Formula & Symmetry & Case & Method & Remark & Result & experimental value \\
\hline
Ir$_{7}$Rh & Fm-3m & - & DFT (LDA) & doubtful: it includes the strain energy of another functional's geometry & E$_{form}$ 0.01 eV/atom & - \\
ordered BaAg$_{3}$Al$_{0.5}$Ga$_{1.5}$ & P-6m2 & - & PET-OMat-S (machine-learned potential) & - & bulk modulus K 52 GPa & - \\
InGa$_{2}$Al$_{3}$As$_{4}$Sb$_{2}$ & Cm & +1.5% [100] uniaxial strain & DFT (r2SCAN) & without LO-TO splitting & highest-frequency Γ mode without LO–TO splitting 354 cm⁻¹ & - \\
Ba2BiTaO6 & R-3 & +2% biaxial strain in the (10-10) plane, other dimensions held & DFT (r2SCAN) & doubtful: the cells may differ in a second way, such as a distortion that only some of them made, so their differences needn't come from the stated change & calculated band gap E$_{g}$ 2.93 eV & Ba2BiTaO6 (R-3): band gap 3.2 eV (film, 40 nm, optical absorption) \\
Mg$_{2}$SnHg$_{3}$Se$_{3}$Te$_{3}$ & Cm & - & HISS & - & volume 31.6 Å3/atom & - \\
Ba2SrCa7Mg2 & I4mm & - & DFT (r2SCAN) & - & density 2.183 g/cm3; average distance from each atom to its closest neighbor 3.741 Å; lattice constant a 5.873 Å; c 30.50 Å; mean interatomic distance between calcium and its 13 nearest neighbouring atoms 4.021 Å; mean interatomic distance between strontium and its 13 nearest neighbouring atoms 3.902 Å & - \\
BaPbW$_{2}$O$_{8}$ & I-4m2 & - & DFT (PBEsol) & - & E$_{form}$ -2.28 eV/atom & - \\
ordered In$_{0.5}$Ga$_{0.5}$S & Pmn2$_{1}$ & -2.4% [010] uniaxial strain & r²SCAN0 & - & calculated minimum direct band gap 3.819 eV & - \\
AgAlSiSe4 & I-4 & - & PBEsol+SOC & - & calculated minimum direct band gap 1.994 eV & - \\
LuTaN$_{2}$O & Fmm2 & - & DFT (PBEsol) & without LO-TO splitting & highest-frequency Γ mode without LO–TO splitting 944 cm⁻¹ & - \\
strontium molybdate (SrMoO$_{4}$) & Cmcm & - & rev-vdW-DF2 & - & calculated band gap E$_{g}$ 3.91 eV & - \\
Zr$_{2}$Se & P-3m1 & - & hybrid DFT (HSE06) & - & lowest ω$_{opt}$(Γ) (< 0 if imaginary) 136.7 cm⁻¹ & - \\